Computed values

compound & space group & system & theory & remark & calculated E$_g$ [eV] & expt. \\
\hline
InGaSeTe & P-6m2 & +3.6% uniaxial strain along [11-20], other dimensions held & optB86b-vdW & - & 0.00 & - \\
orthorhombic europium lanthanum gallium oxide (Eu$_3$La$_3$Ga$_2$O$_{10}$) & Fmm2 & - & GGA-PBEsol & doubtful: the gap is so narrow that the bands may be crossed or inverted & 0.05 & - \\
hexagonal Ga$_2$TeSe & P$\bar{6}$m2 & P-6m2 order with 5% unlike pairs & DFT-LDA & - & 0.21 & GaTe0.5Se0.5 (alloy, monoclinic, C2/m): band gap = 1.8 eV (nanostructure, photoluminescence) \\
wurtzite CdTe & P63mc & - & PBE0 & - & 2.15 & CdTe (P63mc): band gap = 1.47 eV (film, UV-Vis absorption) \\